First-principles data

Compound & Space group & Case & Theory & Remark & Result & lab value \\
\hline
cubic BaTaO₃ & Pm3̄m, #221 & - & DFT (PBEsol) & - & N(E) within ~0.2 eV of E_F 0.229 states/eV per atom; G_VRH 100.2 GPa; VRH-averaged elastic modulus E 257.1 GPa; C11 391.1 GPa; C12 100.0 GPa; C44 77.78 GPa & - \\
monoclinic MgCu₂SiSSe₃ & Cm, #8 & Cm ordered phase, 50% dissimilar pairs & r2SCAN meta-GGA & - & calculated E_g 1.1 eV & - \\
tetragonal PbTa₂O₆ & P4/mmm, #123 & - & HLE17 & doubtful & m_e* 0.50 m_0 & - \\
orthorhombic ZrTa₄Mo & Amm2, #38 & - & SCAN+rVV10 & - & N(E) within ~0.2 eV of E_F 1.295 states/eV per atom & - \\
AuAlSiO4 & I-4 & - & DFT-LDA & - & C44 -0.71 GPa & - \\
monoclinic Ta₃NbO₅ & Cm, #8 & - & DFT (PBEsol) & - & volume 12 Å^3/atom & - \\
CdTiN2 & I-42d & - & MACE-MPA-0 (machine-learned potential) & - & C44 64.27 GPa; Poisson's ratio (Voigt–Reuss–Hill average) 0.350; polycrystalline longitudinal sound velocity 6.063 km/s; aggregate shear-wave velocity V_S 2.915 km/s; elastic Debye temperature θ_D 403.7 K & - \\
monoclinic NiTi₂Te₄ & C2/m, #12 & - & DFT (PBEsol) & - & volume 22 Å^3/atom & - \\
InGaN2 & Pmc21 & - & r2SCAN meta-GGA & - & volume 13 Å^3/atom & - \\
C6H2B2Cl2O4 & P-1 & - & rVV10 & - & volume 13 Å^3/atom & volume = 13.04 Å³/atom (100 K, diffraction) \\
C18H12N2O2 & C2 & - & rVV10 & - & volume 10 Å^3/atom & - \\
NbCr2Se5S & Cm & -0.5% uniaxial strain along [010] & r2SCAN+rVV10 & - & calculated E_g 0.0 eV & - \\
tetragonal Sc₂ZrIn & P4/mmm, #123 & - & WC & - & K_0 77 GPa & - \\
rhombohedral NaLi₂Rh₃S₆ & R3̄, #148 & - & HSE06 hybrid DFT & - & ΔE_f -1.0 eV/atom & - \\
trigonal TiPt₂Si₆ & P3̄m1, #164 & same cell size and shape as TiNi₂Si₆ & r2SCAN meta-GGA & - & average nearest-neighbor distance 2.392 Å; ⟨d⟩ from the Pt site to its 8 NNs 2.399 Å & - \\
trigonal CdGeIn₂O₅ & P3m1, #156 & - & HSE06 hybrid DFT & - & calculated smallest direct gap 1.969 eV & - \\
tetragonal CuSiP₂ & I4̄2d, #122 & -3.6% strain applied along the [100] axis & DFT (PBEsol) & - & volume 18 Å^3/atom & - \\
tetragonal Pt₂Ag & I4/mmm, #139 & - & DFT (PBEsol) & - & C13 177.9 GPa; C33 258.6 GPa; C44 69.16 GPa; Poisson's ratio (Voigt–Reuss–Hill average) 0.373; polycrystalline longitudinal sound velocity 4.082 km/s; aggregate shear-wave velocity V_S 1.838 km/s & - \\
Ni2SiGe & Fm-3m & at 12 GPa & r2SCAN meta-GGA & - & lowest Γ-point phonon frequency excluding acoustic modes (imaginary reported as negative) 156.5 1/cm & - \\
SnSbO4 & I-4m2 & - & optB88-vdW & - & N(E) within ~0.2 eV of E_F 0.209 states/eV per atom & - \\
orthorhombic Zr₂CrHf₂Mn & Cmcm, #63 & - & DFT (PBEsol) & without LO-TO splitting & highest-frequency Γ mode without LO–TO splitting 276 1/cm & - \\
trigonal RbLiMoO₄ & P31c, #159 & -0.5% (0001) biaxial strain & DFT (PBEsol) & - & E_strain 0.246 meV/atom; average in-plane stress (σ_xx + σ_yy)/2 (tensile > 0) -0.227 GPa & - \\
rhombohedral TiW₆Al & R3̄m, #166 & - & PBEsol+DMFT & - & maximum long-time d-shell magnetic moment in the paramagnetic phase 0.047 μB; largest instantaneous d-shell magnetic moment 1.580 μB; QP mass enhancement 1.012 & - \\
tetragonal K₂CAs₂ & I4/mmm, #139 & - & r2SCAN meta-GGA & doubtful: it relaxed to a cell whose proportions differ from the given one's by over 8% & volume 38 Å^3/atom & - \\
trigonal CsNa₂Cl₃ & P3̄m1, #164 & - & HSE06 hybrid DFT & - & calculated smallest direct gap 5.905 eV; direction-averaged hole mass m_h (harmonic mean) 1.403 m_0; G_VRH 10.36 GPa; VRH-averaged elastic modulus E 26.37 GPa; C11 28.88 GPa; C12 12.49 GPa & - \\
orthorhombic Hg₃TeSe₂ & Cmc2₁, #36 & - & r2SCAN meta-GGA & - & volume 32 Å^3/atom & - \\
tetragonal TiNi₄In₃ & I4/mmm, #139 & - & MACE-MPA-0 (machine-learned potential) & - & volume 15 Å^3/atom & - \\
cubic Cs₂SnF₆ & Fm3̄m, #225 & - & DFT (PBEsol) & - & ε_s 7 & - \\
tetragonal Fe₄Co₃Ni & I4/mmm, #139 & - & PBEsol+DMFT & - & maximum long-time d-shell magnetic moment in the paramagnetic phase 2.304 μB; largest instantaneous d-shell magnetic moment 2.609 μB & - \\
monoclinic Ag₂CdSnTeS₂Se & Cm, #8 & - & HSE06 hybrid DFT & - & calculated smallest direct gap 0.790 eV & - \\
cubic InTi₄NiSe₈ & F4̄3m, #216 & same cell size and shape as InCr₄NiSe₈ & DFT-LDA & - & N(E) within ~0.4 eV of E_F 0.666 states/eV per atom; spin polarisation in the vicinity of the Fermi level 12.62 %; maximum local spin moment 0.288 μB & - \\
rhombohedral InIrF₆ & R3̄, #148 & - & N12-SX & - & calculated smallest direct gap 3.583 eV & - \\